First-principles data

Li4Ni3Zn3 (space group R3m, #160) | PET-OMat, Reuss's bound at 300 K (on a structure that the potential relaxed and DFT didn't) | KR (300 K, MLIP): 66 GPa
MgZn12 (space group I4/mmm, #139) | a learned potential, Reuss's bound at 300 K, on a structure that the potential relaxed and DFT didn't | KR (300 K, MLIP): 63.7 GPa
HoCoPd6 (space group Fm-3m, #225) | a learned potential, Reuss's bound at 300 K, on a structure that the potential relaxed and DFT didn't | KR (300 K, MLIP): 150.9 GPa
Mo2ZnB2 (space group Pmmn, #59) | a learned potential, Reuss's bound at 300 K, on a structure that the potential relaxed and DFT didn't | KR (300 K, MLIP): 197.7 GPa
Rb2KVF6 (space group I4/m, #87) | PET-OMat, Reuss's bound at 300 K (on a structure that the potential relaxed and DFT didn't) | KR (300 K, MLIP): 28 GPa
ScNi2Pb (space group Fm-3m, #225) | PET-OMAD, Reuss's bound at 300 K (on a structure that the potential relaxed and DFT didn't) | KR (300 K, MLIP): 115 GPa
LiCu2Ga4 (space group P4/mmm) | a learned potential, Reuss's bound at 300 K, on a structure that the potential relaxed and DFT didn't | KR (300 K, MLIP): 63.6 GPa
Zn3V2O8 (zinc orthovanadate) (space group P4332, #212) | a learned potential, Reuss's bound at 300 K, on a structure that the potential relaxed and DFT didn't | KR (300 K, MLIP): 118.5 GPa; vs experimental value: Zn3V2O8 (Cmce): bulk modulus = 115 GPa (powder, high-pressure XRD to 15 GPa)
Na3NdBi2 (space group P-3m1, #164) | PET-OMat, Reuss's bound at 300 K (on a structure that the potential relaxed and DFT didn't) | KR (300 K, MLIP): 25 GPa
Cu2As (space group Fm-3m, #225) | a learned potential, Reuss's bound at 300 K, on a structure that the potential relaxed and DFT didn't | KR (300 K, MLIP): 103.7 GPa
LaCo6Ni6B6 (space group R-3m, #166) | a learned potential, Reuss's bound at 300 K, on a structure that the potential relaxed and DFT didn't | KR (300 K, MLIP): 202.6 GPa
DyRhBi (space group F-43m) | a learned potential, Reuss's bound at 300 K, on a structure that the potential relaxed and DFT didn't | KR (300 K, MLIP): 94.4 GPa